Computed values

With HISS, we obtain for the (110) surface plane of tetragonal NiRu4Y5 (space group P4/mmm) (7.1-Å-thick slab) (remark: doubtful: it includes the strain energy of another functional's geometry) a γ_surf of 1.83 J/m^2. With HSEsol, we obtain for the (100) surface of Zr4NbN4 (space group I4/m) (14.1 Å film) a density of states within about 0.2 eV of the Fermi energy of 0.279 states/eV per atom. With hybrid DFT (HSE06), we obtain for Sr at the La position in hexagonal InLaO3 (space group P6_3/mmc) (1 in every 6 substituted) (remark: doubtful: the k-mesh, or the interpolation on it, may be too coarse) a computed largest energy gap near the Fermi level of 3.368 eV and a computed energy of the lowest unoccupied state relative to the highest occupied state of 0.109 eV. Calculations on neutral antisite In on the Y sublattice in trigonal InAuY (space group P31m) (supercell of 27 atoms) with r2SCAN+SOC yield a density of states within about 0.4 eV of the Fermi energy of 0.391 states/eV per atom. Calculations on monoclinic Sn2HfS2TeSe3 (space group Cm) with r2SCAN+D3(BJ) yield a computed energy band gap of 0.00 eV. With HSEsol, we obtain for the (100) surface plane of orthorhombic ordered Cd0.2Zn0.8S (space group Imm2) (7.7-Å-thick slab) a computed lowest direct bandgap of 3.260 eV. In the lab, Cd0.2Zn0.8S (alloy, F-43m) shows a band gap of 3.25 eV (film, 190 nm, optical absorption). With DFT-PBEsol, we obtain for the (11-20) surface plane of rhombohedral InSc2Se (space group R-3m) (7.3-Å-thick slab) a γ_surf of 1.10 J/m^2. Calculations on a slab cut parallel to the (001) plane of Al8Rh2Fe (thickness t ≈ 11 Å (ordered-cell indices), Si substitution at the outermost Al sites) with PBEsol+DMFT yield a largest persistent d-electron local moment in the paramagnet of 1.006 μB, a largest instantaneous d-shell magnetic moment of 1.893 μB and a m*/m_band of 1.853. Calculations on tetragonal Ni2Re5MnY4Si8 (space group I-42m) with SevenNet-l3i5 (machine-learned potential) yield a bulk modulus of 152 GPa. Calculations on a neutral missing vanadium atom in scheelite-type VScO4 (space group I4_1/a) (24-atom cell, chemical potentials of the pure elements) with r2SCAN+D3(BJ) yield an energy of formation of 15.89 eV. With DFT (r2SCAN), we obtain for neutral antisite Se on the Ga sublattice in a sheet of GaSe (Ga-rich limit, 36-atom supercell) an energy of formation of 4.71 eV. Calculations on monoclinic ordered Hf0.75Zr0.25Si2 (space group Cm) with WC yield a density of states within about 0.4 eV of the Fermi energy of 0.294 states/eV per atom. With PET-OMAD-S (machine-learned potential), we obtain for Au3Ag6In2 (space group C2/m) a lowest Γ-point phonon frequency excluding acoustic modes (imaginary reported as negative) of 42.04 cm-1. Calculations on monoclinic ordered Al0.5Ga0.5In3N3As (space group Cm) with r2SCAN+rVV10 yield a density of 6.333 g/cm3, a mean nearest-neighbour (NN) spacing of 2.110 Å, a lattice constant a of 11.74 Å, a lattice constant b of 7.065 Å, a lattice parameter c of 8.494 Å and a lattice angle β of the conventional cell of 130.6 deg. Calculations on a neutral missing Si atom in tetragonal Au2TbSi2 (space group I4/mmm) (supercell of 25 atoms) with DFT-PBEsol yield an average outward movement of the atoms coordinating the defect site of -0.188 Å and a largest displacement of a host atom of 0.416 Å. Calculations on Ba2PdAu3Zn4 (space group P-4m2) with DFT (r2SCAN) yield a lattice constant a of 4.664 Å and a lattice parameter c of 10.22 Å. With DFT-PBEsol, we obtain for tetragonal Ni15FeMn4 (space group P4/mmm) a formation energy of -0.09 eV/atom. Calculations on a neutral W vacancy (site 1 of 4) in TaW4MoN6 (space group P3m1) (48-atom cell) with DFT (r2SCAN) yield a density of states within about 0.4 eV of the Fermi energy of 0.536 states/eV per atom. With r2SCAN+D3(BJ), we obtain for neutral antisite Te on the Zn sublattice in trigonal ZnTe (space group P-3m1) (Zn-rich limit, 36-atom supercell) an energy of formation of 3.49 eV. Calculations on rhombohedral Pb2IrLiO6 (space group R3) with hybrid DFT (HSE06) yield a density of states within about 0.4 eV of the Fermi energy of 0.297 states/eV per atom. Calculations on a neutral missing O atom (site 1 of 3) in monoclinic La6NO5 (space group C2/m) (supercell of 36 atoms) with DFT-PBEsol yield a density of states within about 0.4 eV of the Fermi energy of 0.498 states/eV per atom. With DFT-PBEsol, we obtain for hexagonal Ag3Ca3AsP2 (space group P-6) (remark: doubtful) an average electronic part of the relative permittivity of 20.03 and a zero-frequency electronic refractive index (directional average) of 4.475. With DFT (r2SCAN), we obtain for Zn at the Mg position in cubic LaMg4Sr (space group F-43m) (1 in every 16 substituted) a lattice constant a of 8.876 Å, an average of the 6 shortest interatomic distances from the doping site of 3.072 Å and a relative change in volume per atom of -2.094 %. With DFT (LDA), we obtain for the (100) surface plane of tetragonal Zn2Ag2Ca (space group I4/mmm) (8.3-Å-thick slab) (remark: doubtful: it includes the strain energy of another functional's geometry) a γ_surf of 1.02 J/m^2.